## ScBa2Cu3O7 [Pmmm]
PBEsol results
average volume per atom: 12.5 Å3/atom

## rhombohedral perovskite potassium niobium oxide
r²SCAN results
remark: doubtful: it includes the strain energy of another functional's geometry
ΔH_f: -2.80 eV/atom
measured: KNbO3 (orthorhombic perovskite, Amm2): formation enthalpy = -1336 kJ/mol, or -2.769 eV/atom (powder, 298 K, oxide melt solution calorimetry with thermochemical cycle)

## TaMoSe2Te2 [P3m1], +1.6% biaxial strain in the (0001) plane
TPSS results
density of states within about 0.2 eV of the Fermi energy: 0.516 states/eV per atom

## Hf2TiC3 [P-3m1, trigonal], (0001)-plane biaxial strain: +1.5%
PBE results
(0001) out-of-plane strain: -0.818 %

## Eu5Mn2C6 [R-3m]
PBE+U results
average volume per atom: 19.6 Å3/atom

## rhombohedral LN [R3c, rhombohedral]
WC results
theoretical direct band gap: 3.494 eV
measured: smallest direct gap = 3.8 eV (single crystal, optical absorption)

## half-Heusler TiCoAs [F-43m, cubic], under 10 GPa pressure
PBE results
average volume per atom: 13.9 Å3/atom

## Pb2GaNbO6 [P4/mmm, tetragonal]
PBE0@PBE results
theoretical bandgap energy: 3.35 eV

## Ga5AlP3As3 [Pmm2, orthorhombic], uniaxially strained by -1% along [001]
PBE results
remark: doubtful
conduction-band effective mass: 0.31 m₀

## GeC (germanium carbide) [P3m1, trigonal]
r²SCAN results
conduction-band effective mass: 0.42 m₀

## Mg2SnGeO6 [R3, rhombohedral]
MACE-MPA-0 (machine-learned potential) results
B_0: 150 GPa

## CuCr2S4 [C2/m]
LDA results
remark: not the ground state; doubtful: it includes the strain energy of another functional's geometry
structural energy difference relative to the Fd-3m form: 10.10 meV/atom